* Ba2MoNbO6 [Fm-3m], under 10 GPa: LDA (remark: not the ground state) net magnetic moment μ 0.00 Bohr magnetons per atom
* AlNb2Ru4Ti [R-3m], under biaxial strain of +2% in the (0001) plane: r2SCAN N(E) within ~0.2 eV of E_F 0.458 states/eV per atom, strain energy E_s 14.68 meV per atom, avg. in-plane stress (+ = tension) 7.633 GPa
* Ba2BiN4V [P4mm]: PET-MAD-S 1.6 (machine-learned potential) incompressibility 90 GPa
* InAl4N4As [I-4]: HSE06 formation energy per atom -0.88 eV per atom
* Pb3S4Sn [Cmmm]: r2SCAN maximum first-shell bond length around sulfur 3.002 Å
* antimony arsenide [Pmma], Pmma-ordered, unlike-pair fraction 33%: PET-OMAD-S (machine-learned potential) (remark: doubtful: it includes the strain energy of another functional's geometry) energy relative to the Imm2 ordering 69.61 meV per atom
* Mo2WCo5Ni4 [Pmm2], at 4 GPa: PBEsol calculated E_gap 0.00 eV
* Fe3MnSi4 [R3]: PBEsol formation energy per atom -0.59 eV per atom
* CuIr3Ni2 [P3m1]: MACE-MPA-0 (machine-learned potential) formation energy per atom 0.07 eV per atom
* Cu4EuSn2 [I4/mcm]: r2SCAN average volume per atom 18.1 Å3/atom
* AsBi2Mg6N [Fm-3m]: r2SCAN harmonic mean of the directional hole effective masses 0.109 m0
* cadmium hexafluorozirconate [R-3]: CHGNet 0.3.0 (machine-learned potential) (remark: doubtful: the cell is unstable against strain in DFT) Voigt–Reuss–Hill shear modulus 9.05 GPa, Hill Young's modulus E_H 19.15 GPa, C11 19.85 GPa, C12 -9.55 GPa, C13 12.64 GPa, C33 39.03 GPa
* CdLi2STe [P3m1]: PBEsol m_e* 0.16 m0
* CaO3P [R-3]: HSE06 m_e* 0.43 m0
* Mg4RuCu3 [P4/mmm]: PET-OMat-S (machine-learned potential) wavenumber of the lowest-lying optical phonon at the Brillouin zone centre (negative if imaginary) 80.53 cm^-1
* Ge4Si3Sn5 [P3m1]: PET-OMat-S (machine-learned potential) average volume per atom 27.9 Å3/atom
* CaSn2Te3 [P-3m1]: PBEsol wavenumber of the lowest-lying optical phonon at the Brillouin zone centre (negative if imaginary) 54.91 cm^-1
* YSc2Al2N5 [C2/m], +0.5% biaxial strain in the (001) plane: PBEsol average volume per atom 10.8 Å3/atom
* zinc-blende InSb [F-43m]: HSE12s calculated E_g (direct) 0.351 eV; vs observed: band gap = 0.23 eV (zinc blende, literature experimental data extrapolated to 0 K)
* Al4Co3Pt [P4/mmm]: WC N(E) within ~0.2 eV of E_F 0.338 states/eV per atom
* Sn2Te6Ti [R-3], R3-ordered, unlike-pair fraction 33%: r2SCAN+D3(BJ) mass per unit volume 6.377 g cm⁻³, average nearest-neighbour interatomic distance 2.878 Å, unit cell dimension a 7.090 Å, c-axis lattice parameter 37.71 Å
* Al6Co2Cu3Ni [Pm], +3% [001] uniaxial strain: r2SCAN maximum first-shell bond length around cobalt 2.525 Å, average transverse strain -0.652 %
* selenium [Pm-3m], under 1.5 GPa: r2SCAN average volume per atom 21.9 Å3/atom; vs observed: Se (P21/c) at ambient pressure: volume = 29.81 Å³/atom (299 K, diffraction)
* HgPb3S4 [P1]: PBEsol average volume per atom 25.2 Å3/atom
* AgSn [P4mm]: revTPSS calculated E_gap 0.00 eV
* Cs2InF5 [P4/mmm], +1.5% biaxial strain in the (001) plane: HSE06 calculated E_g (direct) 7.016 eV
* HgMgPb2Te4 [Cmmm]: PBEsol average volume per atom 30.3 Å3/atom
* CsIF6 [R-3]: PET-MAD-S 1.6 (machine-learned potential) C44 4.67 GPa, Hill-averaged Poisson ratio 0.242, longitudinal wave velocity of the polycrystalline aggregate 2.476 km s⁻¹, polycrystalline shear wave velocity 1.444 km s⁻¹, Debye temperature Θ_D from the average sound velocity 179.4 K
* NiAuAgIn [I-4m2], at 6 GPa: PET-OMat-S (machine-learned potential) average volume per atom 16.1 Å3/atom
* CBr3F3Ge [C2/m]: HSE06+D3 d_avg (Br site to first-shell neighbours) 2.268 Å
* Ir2Si [Fm-3m]: PBEsol (remark: without LO-TO splitting) highest Γ-point phonon frequency 393 cm^-1
* purple plague (AuAl2) [Fm-3m], -1% [110] uniaxial strain: r2SCAN mass per unit volume 7.718 g cm⁻³, average nearest-neighbour interatomic distance 2.595 Å, min. Al–1NN distance 2.595 Å, maximum first-shell bond length around aluminum 2.601 Å, average transverse strain 0.367 %; vs observed: unstrained AuAl2 (C1, Fm-3m): density = 7.5 g/cm³